Simulation summary

When iodine on the chlorine site (site 1 of 2) in Ag<sub>2</sub>PbSnCl<sub>6</sub> in No. 146 (site fraction 1/24) is calculated with HSE, the theoretical widest DOS gap near the Fermi level E<sub>F</sub> is 3.648 eV and the theoretical energy gap between occupied and unoccupied states is 3.648 eV.

When undoped Sr2CdTeO6 (P21/c) is measured, the band gap is 3.8 eV (powder, diffuse reflectance). We ran HSE on a neutral vacancy on the oxygen sublattice (4-fold site) in Sr<sub>2</sub>CdTeO<sub>6</sub> in No. 12 (30-atom supercell) and found that its theoretical widest DOS gap near the Fermi level E<sub>F</sub> is 2.682 eV and its theoretical energy gap between occupied and unoccupied states is 2.682 eV.

We ran DD-r2SCANH on mercury on the thallium site in Tl<sub>3</sub>TaS<sub>3</sub>Se in No. 160 (site fraction 1/12) and found that its theoretical widest DOS gap near the Fermi level E<sub>F</sub> is 1.234 eV, its theoretical energy gap between occupied and unoccupied states is 1.203 eV, its total spin moment per cell is 1 Bohr magnetons and its maximum local spin moment is 0.305 Bohr magnetons.

When TeO3 (R-3c) is measured, the band gap is 3.25 eV (VF3-type rhombohedral (phase I, beta-TeO3), powder). When tellurium(VI) oxide (TeO<sub>3</sub>) in No. 167 is calculated with SG4, the theoretical widest DOS gap near the Fermi level E<sub>F</sub> is 1.352 eV and the theoretical energy gap between occupied and unoccupied states is 1.352 eV.

When ordered AgTe<sub>0.5</sub>S<sub>1.5</sub> in No. 9 is calculated with HSE, the theoretical widest DOS gap near the Fermi level E<sub>F</sub> is 2.458 eV and the theoretical energy gap between occupied and unoccupied states is 2.458 eV.

We ran LDA on neutral antisite carbon on the copper sublattice in Cu<sub>2</sub>PtC<sub>6</sub>N<sub>8</sub>H<sub>6</sub> in No. 164 (69-atom supercell) and found that its theoretical widest DOS gap near the Fermi level E<sub>F</sub> is 1.091 eV and its theoretical energy gap between occupied and unoccupied states is 1.091 eV.

We ran HSE on ZrTiNi<sub>2</sub>Ge<sub>2</sub> in No. 160 and found that its theoretical widest DOS gap near the Fermi level E<sub>F</sub> is 0.831 eV and its theoretical energy gap between occupied and unoccupied states is 0.831 eV.

Measurements on YAl3B4O12 (R32) find an optical gap of 7.29 eV (vacuum-ultraviolet transmission cutoff). We ran HSE on huntite-type YAl<sub>3</sub>B<sub>4</sub>O<sub>12</sub> and found that its theoretical widest DOS gap near the Fermi level E<sub>F</sub> is 7.378 eV and its theoretical energy gap between occupied and unoccupied states is 7.378 eV.

Measurements on undoped MgZnGa4O8 (alloy, Fd-3m) find a band gap of 4.75 eV (optical absorption). We ran DD-RSH-CAM on a neutral O vacancy (next to 3 Ga and 1 Mg) in MgZnGa4O8 in C2/m (28-atom cell) and found that its theoretical widest DOS gap near the Fermi level E<sub>F</sub> is 3.206 eV and its theoretical energy gap between occupied and unoccupied states is 3.206 eV.

When MgCd2HgTe4 in P3m1 is calculated with r2SCAN+D3(BJ), the theoretical widest DOS gap near the Fermi level E<sub>F</sub> is 0.750 eV and the theoretical energy gap between occupied and unoccupied states is 0.750 eV.

In experiments on undoped AgInTe2 (chalcopyrite, I-42d), the band gap is 0.96 eV. We ran HSE on Pt substituting for Ag in AgInTe2 in I-42d (1 in 8) and found that its theoretical widest DOS gap near the Fermi level E<sub>F</sub> is 0.423 eV and its theoretical energy gap between occupied and unoccupied states is 0.000 eV.

As measured, ZnSiP2 (chalcopyrite, I-42d) has a band gap of 2.13 eV (300 K, pseudodirect, undoped). We ran HSE on Pb substituting for Si in chalcopyrite ZnSiP2 in I-42d (25% Pb) and found that its theoretical widest DOS gap near the Fermi level E<sub>F</sub> is 1.506 eV and its theoretical energy gap between occupied and unoccupied states is 1.506 eV.